First-principles data

Task: estimate the SevenNet-0 (machine-learned potential) result for Ta₄WCr [P4/mmm, no. 123].
Answer: V/N 16.8 Å^3/atom

Q: What does TM give for Hg₂Mg₂S₃Se [Pmm2, no. 25]?
A: The V/N is 24.8 Å^3/atom.

Q: What does DFT (LDA) give for Ag₂GaBSe₄ [I4̄, no. 82]?
A: The V/N is 21.0 Å^3/atom.

Task: estimate the r2SCAN+D3(BJ) result for CuH₄WNS₄ [I4̄, no. 82].
Answer: V/N 15.6 Å^3/atom

Q: What does DFT-PBEsol give for TiTaW₄ [Cmmm, no. 65]?
A: The V/N is 15.9 Å^3/atom.

Task: estimate the SevenNet-0 (machine-learned potential) result for Nb₄CuIn [I422, no. 97].
Answer: V/N 17.7 Å^3/atom

Q: What does DFT-PBEsol give for Mg₄SSe₃ [Pm3̄m, no. 221] (-1.6% uniaxial deformation along [110])?
A: The V/N is 19.3 Å^3/atom.

Q: What does SG4 give for AuAlS₂ [I4/mcm, no. 140]?
A: The V/N is 18.5 Å^3/atom.

Q: What does WC give for CdHgSTe [Pmm2] (+0.8% biaxial strain in the (001) plane)?
A: The V/N is 30.1 Å^3/atom.

Task: estimate the BEEF-vdW result for NaScCu₂Cl₆ [R3̄, no. 148].
Answer: V/N 24.3 Å^3/atom

Task: estimate the DFT-r2SCAN result for Zr₃IrCu₂Zn₃ [P6̄2m, no. 189].
Answer: V/N 16.2 Å^3/atom

Task: estimate the DFT-r2SCAN result for Na3HgF6 [R3].
Answer: V/N 14.3 Å^3/atom

Q: What does DFT-r2SCAN give for Rh₂GeSb [Pmc2₁, no. 26]?
A: The V/N is 17.0 Å^3/atom.

Task: estimate the r2SCAN+rVV10 result for RuSn [Pm3̄m, no. 221].
Answer: V/N 16.4 Å^3/atom

Task: estimate the PET-OMAD-S (machine-learned potential) result for Cs₂HgGeSe₄ [I4̄2m, no. 121] (-2.4% uniaxial deformation along [110]).
Answer: V/N 31.2 Å^3/atom

Q: What does DFT-PBEsol give for Ca2SnTe3 [C2/m]?
A: The V/N is 31.4 Å^3/atom.

Q: What does DFT-r2SCAN give for zinc germanate [Cmc2₁, no. 36]?
A: The V/N is 9.6 Å^3/atom.
When Zn2GeO4 (R-3) is measured, the volume is 13.41 Å³/atom (diffraction).

Q: What does DFT-r2SCAN give for Mg₂HgGe [Fm3̄m, no. 225]?
A: The V/N is 19.9 Å^3/atom.

Q: What does MS-PBEl give for PdNi2Ga [P4/mmm] (+0.8% biaxial strain in the (110) plane)?
A: The V/N is 12.4 Å^3/atom.

Q: What does DFT-r2SCAN give for BeZn₃O₄ [I4̄2m, no. 121] (under 2.5 GPa pressure)?
A: The V/N is 10.2 Å^3/atom.

Q: What does DFT-r2SCAN give for Be₂Zn₅S₄Se₃ [R3m, no. 160]?
A: The V/N is 19.4 Å^3/atom.

Q: What does DFT-r2SCAN give for VIrSn [F-43m]?
A: The V/N is 18.5 Å^3/atom.

Task: estimate the PET-OMat-S (machine-learned potential) result for SnSiS₂Se₂ [C2, no. 5].
Answer: V/N 29.1 Å^3/atom

Q: What does r2SCAN+SOC give for Ba2Au [P-3m1]?
A: The V/N is 50.4 Å^3/atom.

Q: What does DFT (LDA) give for Mg2PdAg [P4/mmm]?
A: The V/N is 15.9 Å^3/atom.

Q: What does DFT-HSE06 give for TaInS₂ [P6̄m2, no. 187] (+1.2% uniaxial deformation along [0001])?
A: The V/N is 21.0 Å^3/atom.

Q: What does PET-OMAD-S (machine-learned potential) give for HfTaZrSi₆ [P2, no. 3]?
A: The V/N is 15.4 Å^3/atom.

Q: What does DFT (LDA) give for BiSbSTeSe [Cm, no. 8]?
A: The V/N is 27.4 Å^3/atom.

Q: What does DFT-r2SCAN give for Ba₄Te₃O [Pm3̄m, no. 221]?
A: The V/N is 39.9 Å^3/atom.

Q: What does DFT (LDA) give for Cu₄SnSiS₆ [Cm, no. 8] (-1.2% (001) biaxial strain)?
A: The V/N is 17.5 Å^3/atom.

Q: What does DFT-PBEsol give for Nb5W [C2/m]?
A: The V/N is 17.1 Å^3/atom.

Task: estimate the SevenNet-0 (machine-learned potential) result for Mg6TiO8 [Fm-3m] (+1.5% uniaxial strain along [001]).
Answer: V/N 10.4 Å^3/atom